Calculated properties

When Ga3NO3 [No. 176] (biaxial ε_∥ = +1%, (0001) plane) is calculated with GFN1-xTB (tight binding), the energy relative to the unstrained cell is 1.654 meV/atom and the mean in-plane stress, positive in tension is 1.848 GPa.

When zincblende silicon carbide is calculated with non-SCC DFTB (tight binding), the energy relative to the R3m structure is -7.15 meV/atom.

When a 2D sheet of HfTe4W is calculated with SCAN, the calculated band gap is 0.00 eV.

We ran revPBE+D3(BJ) on tin(IV) nitride [No. 220] and found that its volume is 14.4 Å³/atom.

When half-Heusler CoNbSb (+2.4% biaxial (001) strain at constant perpendicular cell length) is calculated with DFT (PBEsol), the mean Fermi velocity is 1.945 10⁵ m/s, the energy relative to the unstrained cell is 22.72 meV/atom and the mean in-plane stress, positive in tension is 8.524 GPa.

We ran PET-OMat-S (machine-learned potential) on δ3-molybdenum mononitride and found that its volume is 10.1 Å³/atom. When it is measured, the volume is 10.01 Å³/atom (diffraction).

When a 2D sheet of ordered MoS0.5Se1.5 (+1.6% in-plane biaxial strain) is calculated with DFT (r2SCAN), the mean distance to the nearest neighbour is 2.480 Å, the height between the outermost atoms is 3.331 Å, the shortest distance from Se to its first shell of neighbours is 2.537 Å and the longest distance from Se to its first shell of neighbours is 2.555 Å.

We ran DFT (r2SCAN) on AuBr6Cs2P [No. 123] and found that its volume is 31.9 Å³/atom.

We ran CHGNet 0.3.0 (machine-learned potential) on CuRh [No. 187] (biaxial ε_∥ = +2%, (0001) plane) and found that its energy relative to the unstrained cell is 8.471 meV/atom and its mean in-plane stress, positive in tension is 5.050 GPa.

We ran HSE06@PBE on GaLiMg6O8 [No. 123] and found that its calculated band gap is 4.09 eV.

We ran DFT (PBEsol) on HfTa2Mo3C6 [Pm] (+1.8% shear strain between [001] and [010]) and found that its density of states within about 0.4 eV of the Fermi level is 0.399 states/eV per atom, its energy relative to the unstrained cell is 2.185 meV/atom and its shear stress is 3.546 GPa.

When monoclinic zirconium oxide is calculated with hybrid DFT (HSE06), the calculated smallest direct gap is 5.291 eV. In the lab, it shows a smallest direct gap of 5.3 eV (monoclinic, electron energy loss spectroscopy).

We ran DFT (PBE) on Co4Hf3Pb4 [No. 71] and found that its formation energy is 0.21 eV/atom.

We ran rev-vdW-DF2 on Se6TiZr2 [No. 164] and found that its formation energy is -1.28 eV/atom.

We ran PBE+D3 on zincblende aluminium phosphide [No. 216] (+2% biaxial (001) strain at constant perpendicular cell length) and found that its mean electronic relative permittivity is 8.190, its long-wavelength refractive index (mean over directions) is 2.862 and its birefringence (extraordinary less ordinary index) is -0.019. In the lab, unstrained AlP (F-43m) shows an electronic permittivity of 7.54. In the lab, unstrained AlP (zincblende, F-43m) shows a refractive index of 3 (298 K).

We ran DFT (LDA) on indium monotelluride [No. 187] (biaxial ε_∥ = +1.5%, (0001) plane) and found that its energy relative to the unstrained cell is 2.231 meV/atom and its mean in-plane stress, positive in tension is 0.768 GPa.

We ran BLYP on Ba2MnO6Ti [No. 123] (remark: not the ground state; doubtful: it includes the strain energy of another functional's geometry) and found that its formation energy is -2.86 eV/atom.

We ran PBE+D3(BJ) on S4TaW [No. 187] and found that its density of states within about 0.2 eV of the Fermi level is 0.388 states/eV per atom.

We ran DFT (PBEsol) on ordered Ga0.75Al0.25N [No. 156] (biaxial ε_∥ = +1%, (10-10) plane) and found that its volume is 11.3 Å³/atom.

We ran DFT (PBEsol) on Mn2PtCo [C2/m] (at 7.5 GPa) and found that its volume is 11.2 Å³/atom.

When CGeSnTa [No. 156] (at 3 GPa) is calculated with DFT (PBE), the density of states within about 0.2 eV of the Fermi level is 0.640 states/eV per atom.

We ran PBE+D3(BJ) on ordered W0.5Mo0.5Se2 [No. 187] (-0.75% [0001] uniaxial strain) and found that its mean transverse strain is 0.047 %.

When HfSe2Te2W [No. 156] is calculated with rVV10, the formation energy is -0.45 eV/atom.

When AlIn2N6Sc3 [No. 12] (biaxial ε_∥ = -2.4%, (001) plane) is calculated with MACE-MPA-0+D3(BJ) (machine-learned potential), the volume is 10.9 Å³/atom.